{"formula": "Y7CoI12", "sg": "R-3, no. 148", "xc": "r²SCANh", "computed width of the largest electronic gap close to EF [eV]": 0.875, "computed electronic gap between occupied and empty levels [eV]": 0.875}
{"formula": "BeCdSe2", "sg": "Pmc2_1, no. 26", "xc": "WC", "computed width of the largest electronic gap close to EF [eV]": 1.469, "computed electronic gap between occupied and empty levels [eV]": 1.469}
{"formula": "HfTiGe2O8", "sg": "Imm2, no. 44", "case": "neutral hydrogen interstitial (H_i), 24-atom cell", "xc": "DD-RSH-CAM", "computed width of the largest electronic gap close to EF [eV]": 2.294, "computed electronic gap between occupied and empty levels [eV]": 2.038, "net spin magnetization integrated over the cell [Bohr magnetons]": 1, "highest spin moment of any atom [Bohr magnetons]": 0.730}
{"formula": "Tl2ZrCl4Br2", "sg": "C2/m, no. 12", "case": "iodine substitutional on bromine (IBr), 1 in 8", "xc": "PBE0", "computed width of the largest electronic gap close to EF [eV]": 4.559, "computed electronic gap between occupied and empty levels [eV]": 4.559}
{"formula": "chalcopyrite silver gallium sulfide", "case": "cadmium substitutional on gallium (CdGa), 1 in 8", "xc": "HSE06", "remark": "doubtful: the moment doesn't fit the electron count, so bands are partly filled on this k-mesh", "computed width of the largest electronic gap close to EF [eV]": 2.156, "computed electronic gap between occupied and empty levels [eV]": 0.000, "net spin magnetization integrated over the cell [Bohr magnetons]": 0.688, "highest spin moment of any atom [Bohr magnetons]": 0.071, "experiment": "undoped AgGaS2 (I-42d): band gap = 2.62 eV (298 K)"}
{"formula": "β-gallium(II) sulfide", "xc": "HSE06+D3(BJ)", "computed width of the largest electronic gap close to EF [eV]": 2.426, "computed electronic gap between occupied and empty levels [eV]": 2.426, "experiment": "band gap = 2.53 eV (beta polytype, hexagonal, 300 K, photomodulated reflectance)"}
{"formula": "wolframite-type scandium tantalate", "xc": "CAM-B3LYP", "computed width of the largest electronic gap close to EF [eV]": 9.021, "computed electronic gap between occupied and empty levels [eV]": 9.021}
{"formula": "2H-tungsten ditelluride", "case": "germanium substitutional on tellurium (GeTe), 1 in 16", "xc": "HSE06", "computed width of the largest electronic gap close to EF [eV]": 0.735, "computed electronic gap between occupied and empty levels [eV]": 0.735, "experiment": "WTe2 (1T' monolayer, Pmn21): band gap = 0.06 eV (monolayer, film, ARPES)"}
{"formula": "Cu2CdSiS4", "sg": "Pmn2_1, no. 31", "case": "germanium substitutional on sulfur (GeS) (site 3 of 3), 12.5% Ge", "xc": "DD-RSH-CAM", "remark": "doubtful", "computed width of the largest electronic gap close to EF [eV]": 1.045, "computed electronic gap between occupied and empty levels [eV]": 1.045, "experiment": "undoped Cu2CdSiS4 (orthorhombic, Pmn21): band gap = 2.45 eV"}
{"formula": "Ba3SrTa2O9", "sg": "P-3m1, no. 164", "xc": "GGA-PBEsol", "computed width of the largest electronic gap close to EF [eV]": 3.515, "computed electronic gap between occupied and empty levels [eV]": 3.515}
{"formula": "β-platinum dioxide", "sg": "Pnnm, no. 58", "xc": "r²SCAN+rVV10", "computed width of the largest electronic gap close to EF [eV]": 0.870, "computed electronic gap between occupied and empty levels [eV]": 0.870, "experiment": "PtO2 (P-3m1): band gap = 1.8 eV (nanostructure, quoted from Jin et al.)"}
{"formula": "K3Cd3OCl8", "sg": "P1, no. 1", "case": "close pair", "xc": "DD-r²SCANH", "remark": "doubtful", "computed width of the largest electronic gap close to EF [eV]": 3.797}